Q: What does DFT-PBE give for TiVGeSi₃ (space group C2, #5)?
A: The unit-cell parameter a is 4.766 Å, the b-axis lattice constant is 8.248 Å, the c-axis length is 4.887 Å, the ρ is 5.057 g cm⁻³, the average nearest-neighbor distance is 2.531 Å and the conventional unit cell angle β is 119.0 deg.

Task: estimate the DFT-PBEsol result for Ge₂Sb₂Te₅ (space group Cm, #8).
Answer: atomic volume 29.9 Å³ per atom

When Re (P63/mmc) is measured, the volume is 14.71 Å³/atom (diffraction).
Task: estimate the DFT-PBEsol result for hcp Re (space group P6₃/mmc, #194).
Answer: atomic volume 14.5 Å³ per atom

Task: estimate the DFT-r2SCAN result for Li₂AgIn₂ (space group R3m, #160).
Answer: ΔHf -0.28 eV atom⁻¹

Q: What does rev-vdW-DF2 give for a two-dimensional structure of AgPb₄O₄Cl (space group P4/n, #85) (2-layer slab)?
A: The average nearest-neighbor distance is 2.306 Å, the distance between the outermost atomic planes is 12.14 Å and the mean interlayer distance is 6.287 Å.

Q: What does HSEsol give for the (0001) surface of 4H-Ge (space group P63/mmc) (6.7 Å film, hydrogen-capped)?
A: The calculated minimum direct band gap is 1.443 eV.

Q: What does DFT-PBE give for the (101) surface of Ta2Si (space group I4/mcm) (3.9 Å film) (remark: doubtful: it includes the strain energy of another functional's geometry)?
A: The specific surface energy is 2.49 J m⁻².

Q: What does DFT-PBEsol give for the (100) surface of SrNi2Ge2 (space group I4/mmm) (8.4 Å film)?
A: The density of electronic states g(E) within roughly 0.2 eV on either side of the Fermi level is 0.584 states/eV per atom.